According to r2SCAN, Rb2AlI6O18 (R-3) has a plasma frequency ωp of 0.51 eV, a Fermi velocity vF (rms) of 0.72 ×10⁵ m/s, a figure of merit ρ0λ of 158 ×10⁻¹⁶ Ω m², a minimum unscreened plasma frequency of 0.38 eV, a highest plasma frequency ωp in any direction of 0.56 eV and a ρλ product along the best axis of 139 ×10⁻¹⁶ Ω m².
At the r2SCAN level, Zn3Pt4Mg2 (C2/m) shows a plasma frequency ωp of 5.92 eV, a Fermi velocity vF (rms) of 8.58 ×10⁵ m/s, a figure of merit ρ0λ of 12.7 ×10⁻¹⁶ Ω m², a minimum unscreened plasma frequency of 4.62 eV, a highest plasma frequency ωp in any direction of 6.54 eV and a ρλ product along the best axis of 10.8 ×10⁻¹⁶ Ω m².
At the r2SCAN level, La3PtZn3 (Imm2) shows a plasma frequency ωp of 2.77 eV, a Fermi velocity vF (rms) of 2.81 ×10⁵ m/s, a figure of merit ρ0λ of 19.6 ×10⁻¹⁶ Ω m², a minimum unscreened plasma frequency of 2.18 eV, a highest plasma frequency ωp in any direction of 3.09 eV and a ρλ product along the best axis of 15.4 ×10⁻¹⁶ Ω m².
At the r2SCAN level, RhRu6V5 (Immm) shows a plasma frequency ωp of 3.15 eV, a Fermi velocity vF (rms) of 2.57 ×10⁵ m/s, a figure of merit ρ0λ of 14.7 ×10⁻¹⁶ Ω m², a minimum unscreened plasma frequency of 2.75 eV, a highest plasma frequency ωp in any direction of 3.74 eV and a ρλ product along the best axis of 11.0 ×10⁻¹⁶ Ω m².
At the r2SCAN level, Al3Au5Ca2 (Cmc2_1) shows a plasma frequency ωp of 3.81 eV, a Fermi velocity vF (rms) of 5.56 ×10⁵ m/s, a figure of merit ρ0λ of 20.2 ×10⁻¹⁶ Ω m², a minimum unscreened plasma frequency of 2.60 eV, a highest plasma frequency ωp in any direction of 4.79 eV and a ρλ product along the best axis of 13.6 ×10⁻¹⁶ Ω m².
At the r2SCAN+rVV10 level, tantalum diselenide (TaSe2) (C2/m) shows a plasma frequency ωp of 2.73 eV, a Fermi velocity vF (rms) of 3.96 ×10⁵ m/s, a figure of merit ρ0λ of 28.1 ×10⁻¹⁶ Ω m², a minimum unscreened plasma frequency of 1.44 eV, a highest plasma frequency ωp in any direction of 4.16 eV and a ρλ product along the best axis of 13.1 ×10⁻¹⁶ Ω m². Measurements on TaSe2 (P63/mmc) find a plasma energy of 0.746 eV (along c, from the spectral weight below 2,000 cm⁻¹, by infrared reflectivity, on a single crystal).
At the r2SCAN level, NbPd6Al (P4/mmm) shows a plasma frequency ωp of 2.47 eV, a Fermi velocity vF (rms) of 4.10 ×10⁵ m/s, a figure of merit ρ0λ of 37.9 ×10⁻¹⁶ Ω m², a minimum unscreened plasma frequency of 2.38 eV, a highest plasma frequency ωp in any direction of 2.51 eV and a ρλ product along the best axis of 37.1 ×10⁻¹⁶ Ω m².
According to r2SCAN, Al2Ag5 (C2/c) has a plasma frequency ωp of 6.72 eV, a Fermi velocity vF (rms) of 10.5 ×10⁵ m/s, a figure of merit ρ0λ of 11.9 ×10⁻¹⁶ Ω m², a minimum unscreened plasma frequency of 6.46 eV, a highest plasma frequency ωp in any direction of 7.02 eV and a ρλ product along the best axis of 10.9 ×10⁻¹⁶ Ω m².
At the r2SCAN level, ZnAuAg4 (Amm2) shows a plasma frequency ωp of 7.67 eV, a Fermi velocity vF (rms) of 11.7 ×10⁵ m/s, a figure of merit ρ0λ of 10.4 ×10⁻¹⁶ Ω m², a minimum unscreened plasma frequency of 7.14 eV, a highest plasma frequency ωp in any direction of 8.17 eV and a ρλ product along the best axis of 9.73 ×10⁻¹⁶ Ω m².
At the r2SCAN+rVV10 level, zirconium tritelluride (ZrTe3) (P2_1/m) shows a plasma frequency ωp of 3.33 eV, a Fermi velocity vF (rms) of 6.33 ×10⁵ m/s, a figure of merit ρ0λ of 32.8 ×10⁻¹⁶ Ω m², a minimum unscreened plasma frequency of 0.73 eV, a highest plasma frequency ωp in any direction of 5.23 eV and a ρλ product along the best axis of 15.2 ×10⁻¹⁶ Ω m².
At the r2SCAN level, NiCo5 (P-62m) shows a plasma frequency ωp of 6.33 eV, a Fermi velocity vF (rms) of 4.38 ×10⁵ m/s, a figure of merit ρ0λ of 7.55 ×10⁻¹⁶ Ω m², a minimum unscreened plasma frequency of 6.06 eV, a highest plasma frequency ωp in any direction of 6.47 eV and a ρλ product along the best axis of 6.99 ×10⁻¹⁶ Ω m².
According to r2SCAN, Zn2Ni2La (I4/mmm) has a plasma frequency ωp of 4.93 eV, a Fermi velocity vF (rms) of 5.36 ×10⁵ m/s, a figure of merit ρ0λ of 11.4 ×10⁻¹⁶ Ω m², a minimum unscreened plasma frequency of 3.93 eV, a highest plasma frequency ωp in any direction of 5.36 eV and a ρλ product along the best axis of 9.67 ×10⁻¹⁶ Ω m².